First-principles data

r²SCAN gives BiPd (Pm-3m) a D(E) averaged from about 0.2 eV below to about 0.2 eV above E_F of 0.380 states/eV per atom, an average band velocity magnitude at E_F of 10.70 10⁵ m/s and a total energy with respect to the Cmc21 structure of 85.15 meV/atom. PBE gives In4PAs3 (P3m1) (remark: doubtful) a G_VRH of 23.72 GPa, an isotropic Young's modulus in the Voigt–Reuss–Hill (VRH) scheme of 61.68 GPa, an elastic stiffness c11 of 83.83 GPa, an elastic stiffness c12 of 41.76 GPa, an elastic stiffness c13 of 26.99 GPa and an elastic stiffness c33 of 103.8 GPa. PBEsol predicts that rock-salt silver chloride (initial space group P21/m) (remark: doubtful: it includes the strain energy of another functional's geometry) has an energy relative to the rock-salt phase of -0.02 meV/atom. HSE06 predicts that Nb₃VSe₈ (P3m1, No. 156) has a calculated E_g of 0.00 eV. PET-OMAD-S (machine-learned potential) gives Cs₂YAgCl₆ (Fm-3m, No. 225) (biaxial ε_∥ = +1%, (001) plane) a volume per atom of 29.8 Å^3/atom. GFN1-xTB (tight binding) predicts that TiPt2Se6 (P-3m1) (+1.2% biaxial strain in the (0001) plane) has a volume per atom of 18.9 Å^3/atom. PBEsol gives Mn2TiO4 (Fd-3m) (at 10 GPa) an a-axis lattice constant of 8.410 Å, a density of 4.952 g/cc, a mean NN distance of 1.912 Å and a mean Mn-site bond distance (CN = 6) of 2.091 Å. When Mn2TiO4 (β, cubic spinel, Fd-3m) at ambient pressure is measured, the density is 4.49 g/cm³ (X-ray density). When Mn2TiO4 (H1_1 (spinel type), Fd-3m) at ambient pressure is measured, a = 8.69 Å (diffraction). LDA predicts that Mg2SbBr (R3m) (remark: doubtful) has a G_VRH of 6.46 GPa, an isotropic Young's modulus in the Voigt–Reuss–Hill (VRH) scheme of 17.80 GPa, an elastic stiffness c11 of 53.14 GPa, an elastic stiffness c12 of 36.66 GPa, an elastic stiffness c13 of 15.06 GPa and an elastic stiffness c33 of 20.62 GPa. LDA+U predicts that Mn3TeO6 (R-3) (remark: not the ground state) has a highest spin magnetic moment among all atomic sites of 4.500 μ_B. TPSS gives Na₂Mn₂AsSb (P4mm, No. 99) (uniaxial strain ∥ [110]: +2.4%) a highest spin magnetic moment among all atomic sites of 3.573 μ_B. PBEsol gives BaSrTi₂O₆ (BST50) (I4mm, No. 107) (uniaxial strain ∥ [100]: +1%) a calculated minimum vertical band gap of 1.779 eV. Measurements on BaSrTi2O6 (alloy, Pm-3m) find a smallest direct gap of 3.96 eV (film, optical transmittance). PBEsol gives Cu (Fm-3m) a bulk modulus of 166 GPa. When Cu (Fm-3m) is measured, the bulk modulus is 137 GPa.